DFT results

DFT (r2SCAN) predicts that Co1 In2 Sc3 (P4/mmm, tetragonal) has a ΔH_f of -0.53 eV/atom.
hybrid DFT (HSE06) gives Al5 Cu1 (Pmmm, orthorhombic) a ΔH_f of -0.03 eV/atom.
hybrid DFT (HSE06) gives Si2 Sn1 (I41/amd, tetragonal) (remark: doubtful: it includes the strain energy of another functional's geometry) a ΔH_f of 0.15 eV/atom.
DFT (r2SCAN) gives NaInZrSe3 (P21/m) a ΔH_f of -1.24 eV/atom.
DFT (r2SCAN) predicts that Sr2SnO4 (strontium orthostannate) (Cmce, orthorhombic) has a ΔH_f of -2.64 eV/atom.
rMS-RPBEl predicts that O4 Pt1 Zn2 (Cmmm, orthorhombic) has a ΔH_f of -0.81 eV/atom.
MACE-MPA-0 (machine-learned potential) predicts that O1 S5 Zn6 (Pm, monoclinic) has a ΔH_f of -0.89 eV/atom.
DFT (r2SCAN) predicts that WN2 (tungsten dinitride) (P6422, hexagonal) has a ΔH_f of -0.30 eV/atom.
DFT (LDA) predicts that MoSnS4 (I-4) has a ΔH_f of -0.36 eV/atom.
DFT (r2SCAN) gives fluorite-type PtAl2 (Fm-3m) a ΔH_f of -0.97 eV/atom. Measurements on it find a formation enthalpy of -252 kJ/mol (quoted from the de Boer and Pretorius compilations).
DFT (r2SCAN) gives Hf1 Sc1 Sn1 Zn1 (P4mm, tetragonal) a ΔH_f of -0.30 eV/atom.
hybrid DFT (HSE06) predicts that H2 Se1 Sr2 (I4/mmm, tetragonal) has a ΔH_f of -1.22 eV/atom.
rev-vdW-DF2 gives I4 In2 Se1 (I4/mmm, tetragonal) a ΔH_f of -0.52 eV/atom.
DFT (r2SCAN) predicts that O4 Sn1 Zr1 (I41/a, tetragonal) has a ΔH_f of -2.73 eV/atom.
rMS-RPBEl gives S1 Sc2 (P63/mmc, hexagonal) a ΔH_f of -1.13 eV/atom.
DFT (r2SCAN) predicts that C1 N1 Nb1 Ti1 (P21/m, monoclinic) has a ΔH_f of -1.25 eV/atom.
PET-OMat-S (machine-learned potential) gives AgCu2Bi (Pmmn) a ΔH_f of 0.16 eV/atom.
DFT (LDA) gives ScPd2Ga2 (P-3m1) a ΔH_f of -0.75 eV/atom.
DFT (PBEsol) gives Al1 H6 Rh1 (R-3m, rhombohedral) a ΔH_f of 0.17 eV/atom.
DFT (r2SCAN) gives Ge1 Si1 Ti1 (C2/m, monoclinic) a ΔH_f of -0.26 eV/atom.
DFT (PBEsol) gives K1 Sc1 Te2 (P63/mmc, hexagonal) a ΔH_f of -1.24 eV/atom.
DFT (LDA) gives TaWS4 (P-6m2) (remark: doubtful: it includes the strain energy of another functional's geometry) a ΔH_f of -1.12 eV/atom.
PET-MAD-S 1.6 (machine-learned potential) gives C2 Ge1 Pb5 (R3m, rhombohedral) a ΔH_f of 0.79 eV/atom.
MACE-MPA-0 (machine-learned potential) predicts that O7 Sn2 Ti2 (C2/m, monoclinic) has a ΔH_f of -2.33 eV/atom.
PET-MAD-S 1.6 (machine-learned potential) gives Bi2 Ge1 K2 Sn1 (P3m1, trigonal) a ΔH_f of -0.30 eV/atom.
hybrid DFT (HSE06) predicts that Co2Al3 (P-3m1) has a ΔH_f of -0.22 eV/atom.
WC gives Cu4 In1 La1 (F-43m, cubic) a ΔH_f of -0.22 eV/atom.
MACE-MPA-0+D3(BJ) (machine-learned potential) gives Cd1 Hg1 Se4 Zn2 (P-42m, tetragonal) a ΔH_f of -0.52 eV/atom.
MS0 predicts that HfTi3Se8 (P1) has a ΔH_f of -1.06 eV/atom.
r²SCAN+SOC gives Cu2 Ir1 Mg1 (P4/mmm, tetragonal) a ΔH_f of -0.11 eV/atom.
DFT (r2SCAN) gives La2Co3Ni (R-3m) (remark: doubtful: it relaxed to a cell whose proportions differ from the given one's by over 8%) a ΔH_f of -0.05 eV/atom.
AM05 gives B2 Ni1 Ti2 (Cmmm, orthorhombic) (remark: doubtful: it includes the strain energy of another functional's geometry) a ΔH_f of -0.81 eV/atom.